| Formula | Symmetry | Case | Theory | Remark | Result | measured |
|---|---|---|---|---|---|---|
| tetragonal Ba2CaWO6 (barium calcium tungstate) | I4/m | neutral Ba vacancy, 30-atom supercell | r2SCAN | - | total magnetic moment per cell 2 Bohr magnetons; largest atomic spin magnetic moment 0.520 Bohr magnetons | - |
| Nb2AlC MAX phase | P63/mmc | neutral Nb interstitial, 32-atom cell | PBEsol | - | max. displacement of host atoms 1.756 angstrom | - |
| B19 WIr(100) | - | 11.1 Å thin film | PBEsol | - | vacuum work function 5.13 eV | - |
| rhombohedral Zr2Ti2CN3 | R3m | neutral Zr antisite on the Ti site (next to 3 C and 3 N), 32-atom host supercell, chemical potentials taken from the elemental phases | PBEsol | - | E_form 0.17 eV | - |
| PdPtBr4 | - | freestanding sheet | LDA | doubtful | electron affinity (EA) 4.91 eV | - |
| ordered Mg0.75Cd0.25I2 | - | freestanding sheet | PBEsol | doubtful: it includes the strain energy of another functional's geometry | enthalpy of mixing from the two-dimensional end members CdI2 and MgI2 of the same structure type 1.917 meV/atom | - |
| rock-salt SnTe | Fm-3m | (001) surface, 15.7 Å film | PBEsol | - | calculated Eg^dir 0.213 eV | bulk SnTe (rock salt, Fm-3m): band gap 0.18 eV |
| monoclinic Na3Cu5O4 | Cm | neutral Cu antisite on the Na site (10-fold site), 24-atom host supercell, chemical potentials taken from the elemental phases | SevenNet-0+D3(BJ) (machine-learned potential) | - | E_form 1.60 eV | - |
| monoclinic ordered PtGe0.125Si0.875 | Pm | - | SCAN | - | mean density of states in a window of roughly ±0.4 eV centred on EF 0.236 states/eV per atom | - |
| wurtzite aluminum nitride | P6_3mc | neutral Al interstitial, nitrogen-rich, 48 atoms/cell | revPBE+D3(BJ) | doubtful: it includes the strain energy of another functional's geometry | E_form 12.66 eV | - |
| monoclinic CoPd2NiGe4 | Pm | substitutional Ga on the Ge site (site 1 of 4), 25% Ga substitution | LDA | - | cell parameter a 5.527 angstrom; length of lattice vector b 3.307 angstrom; c 6.102 angstrom; average distance from the dopant site to its 8 nearest neighbors 2.552 angstrom; ΔV/V (per-atom volumes) -0.534 % | - |
| PdSi | P213 | - | PBE | - | cell parameter a 4.882 angstrom; mass density 7.679 g/cm3; average nearest-neighbor distance ⟨dNN⟩ 2.580 angstrom; average distance between Si and its 13 nearest neighbours 2.800 angstrom | PdSi (Pnma): density 7.69 g/cm³ |
| Sn6Ge3Si5 | P1 | Mg substituting for Sn (site 5 of 6), 1 in 12 | r2SCAN | - | mean density of states in a window of roughly ±0.4 eV centred on EF 0.136 states/eV per atom | - |
| HfTiPtSe6 | P3m1 | - | PBE+D3(BJ) | - | cell parameter a 3.659 angstrom; c 16.96 angstrom | - |
| hexagonal HgS (mercuric sulfide) | P6_3mc | (10-10)-oriented surface, 3.7 Å thin film | PBE | - | valence band maximum below the vacuum level 5.49 eV | HgS (phase not stated): ionisation energy 5.9 eV (photoelectric threshold) |
| tetragonal ordered Ge0.5Si2.5N4 | I-4 | substitutional S on the N site (next to 1 Ge and 2 Si), 6.25% S substitution | PBEsol | - | cell parameter a 6.563 angstrom; c 6.727 angstrom; average distance from the dopant site to its 3 nearest neighbors 2.199 angstrom; ΔV/V (per-atom volumes) 4.670 % | - |
| graphite (carbon) | P6_3/mmc | neutral H interstitial, 36-atom supercell | LDA | doubtful: the moment doesn't fit the electron count, so bands are partly filled on this k-mesh | total magnetic moment per cell 0.601 Bohr magnetons; largest atomic spin magnetic moment 0.109 Bohr magnetons | - |
| tetragonal ordered Hf0.5Ti0.5O2 | I4_1/a | - | r2SCAN | - | cell volume per atom 10.5 Å3/atom | - |
| monoclinic ordered Hf0.25Zr0.75S2 | Pm | substitutional Y on the Zr site (site 1 of 3), site fraction 1/6 | SCAN | doubtful: it includes the strain energy of another functional's geometry | ΔE_sub 0.32 eV | - |
| monoclinic ordered As2S1.5Se1.5 | Cm | freestanding sheet, thickness of 2 layers | PBE+D3(BJ) | - | average nearest-neighbor distance ⟨dNN⟩ 2.443 angstrom; thickness excluding van der Waals radii 12.23 angstrom; average spacing between neighboring layers 6.547 angstrom | - |
| Ti3Mo3C4Si2 | P3m1 | Hf substituting for Mo (site 2 of 3), 11.1% Hf | PBE | - | mean density of states in a window of roughly ±0.4 eV centred on EF 0.478 states/eV per atom | - |
| orthorhombic YbBiSb | Amm2 | - | PET-OMat-S (machine-learned potential) | - | cell volume per atom 28.1 Å3/atom | - |
| Mo | Im-3m | (110) surface, 4.4 Å film | PBEsol | - | mean density of states in a window of roughly ±0.2 eV centred on EF 1.046 states/eV per atom | - |
| tetragonal ZrCoNiSi2 | I-4m2 | substitutional Hf on the Zr site, site fraction 1/5 | PET-OMat-S (machine-learned potential) | - | ΔE_sub 0.28 eV | - |
| Hf2Zr2AuCu | C2/m | (100) surface, 5.6 Å film | PBE | doubtful: it includes the strain energy of another functional's geometry | surface energy σ 2.31 J m-2 | - |
| orthorhombic ordered Sn0.25Si0.25Ge0.5 | Fmm2 | - | PBEsol | - | cell volume per atom 26.3 Å3/atom | - |
| rhombohedral Li2MgMn3O8 | R-3m | - | PBEsol | - | largest atomic spin magnetic moment 2.780 Bohr magnetons | Li2MgMn3O8 (cation-ordered cubic spinel, P4332): ordered moment 3 μB (powder, for Mn, 1.8 K, SQUID magnetisation isotherm up to 7 T) |
| cubic NiAs2 (nickel diarsenide) | Fm-3m | (311)-oriented surface, 8.8 Å thin film | RPBE | - | mean density of states in a window of roughly ±0.2 eV centred on EF 0.520 states/eV per atom | - |
| triclinic Al2Ga4PN5 | P1 | - | PBEsol | - | electron band mass 0.18 mₑ | - |
| tetragonal Li2Mg3As2Se | P4/mmm | - | PET-OMat-S (machine-learned potential) | - | bulk modulus K 51 GPa | - |
| ordered Sc0.5In0.5N | - | (11-20)-cut slab, approximately 7 Å thick | r²SCAN+rVV10 | - | electron affinity (EA) 3.09 eV | - |
| trigonal AlYO3(11-20) | P3m1 | 9.9 Å thin film | PBE | doubtful: it includes the strain energy of another functional's geometry | surface energy σ 0.01 J m-2 | - |